Computed values

Ag5SbS4 [C2/m]
functional: vdW-DF-C09
remark: doubtful: it includes the strain energy of another functional's geometry
heat of formation: -0.2 eV atom⁻¹

La2GeBr2 [P-3m1]
functional: rev-vdW-DF2
mass per unit volume: 5.121 g/cm³
nearest-neighbor distance averaged over all atoms: 3.071 Å
cell length a: 4.404 Å
c: 9.851 Å
mean bond length between the Ge site and its 6 nearest neighbours: 3.060 Å

FePt4Co4 [I4/mmm]
functional: PET-OMat-S (machine-learned potential)
remark: without LO-TO splitting
highest-frequency Γ mode without LO–TO splitting: 253 cm^-1

PbSrSTe [R3m]
functional: WC
directionally averaged hole effective mass (harmonic mean): 0.451 mₑ

CrPt3Se8 [C2/m]
functional: rSCAN
average DOS within approximately ±0.4 eV of the Fermi level: 0.227 states/eV per atom
spin polarisation of the electronic states near the Fermi level: 11.24 %
largest local spin magnetic moment μ_spin: 3.025 μ_B

Ti4C5 [I4/m]
functional: PBEsol+DMFT
largest paramagnetic-state d-shell local moment at long times: 0.000 μ_B
largest instantaneous d-shell moment m_inst: 1.474 μ_B
quasiparticle mass renormalisation: 1.022

C28H22O2S4 [P21/c], at 1.5 GPa
functional: HSE06+D3(BJ)
remark: doubtful: the cell isn't fully relaxed
atomic volume: 10 Å3/atom
experimental value: C28H22O2S4 (P21/c) at ambient pressure: volume 10.96 Å³/atom (173 K, diffraction)

Ca2Sn3O8 [C2/m]
functional: GGA-PBEsol
heat of formation: -2.2 eV atom⁻¹

RbNaMnF5 [Pmmm]
functional: HSE
atomic volume: 17 Å3/atom

Ba2SrCl6 [P-62m]
functional: vdW-DF3-opt2
lowest ω_opt(Γ) (< 0 if imaginary): 58.87 cm^-1

ordered ScPdCuGa0.5Al0.25In0.25 [I-42m]
functional: SOGGA11
atomic volume: 17 Å3/atom

ordered In0.2Ga0.8N [Cm], pressurized to 3 GPa
functional: r²SCAN+rVV10
directionally averaged hole effective mass (harmonic mean): 0.363 mₑ

ordered Mg0.25Cd0.25Zn0.25Hg0.25Te [Pmm2]
functional: SCAN+rVV10
atomic volume: 32 Å3/atom

Y2Pt4ZnAl3 [P-4m2]
functional: r²SCAN
heat of formation: -1.1 eV atom⁻¹

K3Nb2S11 [C2/c]
functional: r²SCAN
remark: doubtful
directionally averaged hole effective mass (harmonic mean): 7.263 mₑ

KNaNpCl6 [Cm]
functional: GGA-PBEsol
heat of formation: -1.7 eV atom⁻¹

Sr2BiNbO6 [C2/m]
functional: DD-RSH-CAM
calculated Eg (direct): 3.702 eV

SnSiSSe3 [P21/m]
functional: rev-vdW-DF2
heat of formation: -0.4 eV atom⁻¹

ordered In0.8Al0.2P0.4As0.6 [R3m]
functional: MACE-MPA-0 (machine-learned potential)
lowest ω_opt(Γ) (< 0 if imaginary): 33.68 cm^-1

BSiSbN4 [R3]
functional: DFT-LDA
atomic volume: 15 Å3/atom

K4InBrCl4 [Cm], +1.2% biaxial strain in the (001) plane
functional: GGA-PBEsol
atomic volume: 32 Å3/atom

HfZn3Ga3 [R-3m]
functional: GGA-PBEsol
remark: without LO-TO splitting
highest-frequency Γ mode without LO–TO splitting: 240 cm^-1

Se [C2/c], pressurized to 2 GPa
functional: r²SCAN+D3(BJ)
electron band mass: 0.27 mₑ

Sn2SeTe [Cm]
functional: rev-vdW-DF2
remark: doubtful: the gap is so narrow that the bands may be inverted
electron band mass: 0.17 mₑ

Hf2PdPtGe2 [Pmc21]
functional: MACE-MPA-0 (machine-learned potential)
atomic volume: 17 Å3/atom

BaYFe4P4 [P4/mmm], pressurized to 3 GPa
functional: MACE-MPA-0 (machine-learned potential)
atomic volume: 16 Å3/atom

Ag3GeF7 [R3m]
functional: RS-DDH
calculated bandgap: 3.6 eV

Hf2Sn3S2Se8 [P3m1], +4.5% equibiaxial strain in (0001)
functional: rev-vdW-DF2
atomic volume: 26 Å3/atom

ZrCu4Cd [F-43m], on the lattice of ZrCu4Zn
functional: SCAN
average DOS within approximately ±0.2 eV of the Fermi level: 0.173 states/eV per atom

Pd5SnAs2 [Immm], in the Ni5SnAs2 lattice
functional: r²SCAN
average DOS within approximately ±0.2 eV of the Fermi level: 0.359 states/eV per atom

LaTeSe2O [P4/nmm]
functional: MACE-MPA-0 (machine-learned potential)
arithmetic mean of the Voigt and Reuss shear moduli: 24.96 GPa
Hill Young's modulus EH: 66.09 GPa
elastic modulus C11: 114.5 GPa
elastic modulus C12: 67.71 GPa
elastic modulus C13: 38.82 GPa
elastic modulus C33: 72.54 GPa

Zn5Ir6Al [Immm], uniaxial strain ε = -1% along [100]
functional: r²SCAN+D3(BJ)-ATM
atomic volume: 13 Å3/atom